Calculations on VNi6Sb [P4/mmm] with r²SCAN yield a formation energy per atom of -0.1 eV atom⁻¹.

With r²SCAN, we obtain for D022 VPt₃ a formation energy per atom of -0.5 eV atom⁻¹. Experiment gives it a formation enthalpy of -110 kJ/mol (direct synthesis calorimetry at 1473 K).

Calculations on Ti2AgAu [P4mm] with r²SCAN yield a formation energy per atom of -0.3 eV atom⁻¹.

With r²SCAN+rVV10, we obtain for KCaZnBr₅ [C2/c] a formation energy per atom of -1.7 eV atom⁻¹.

With r²SCAN, we obtain for SrAgO₂ [C2/m] a formation energy per atom of -1.6 eV atom⁻¹.

Calculations on C₉H₁₀N₃O₉Sm [P-1] with r²SCAN+rVV10 yield a formation energy per atom of -0.9 eV atom⁻¹.

With r²SCAN+rVV10, we obtain for C9H10Br2N2O3 [P-1] a formation energy per atom of -0.3 eV atom⁻¹.

With r²SCAN+rVV10, we obtain for CsAcSe₂ [R-3m] a formation energy per atom of -2.1 eV atom⁻¹.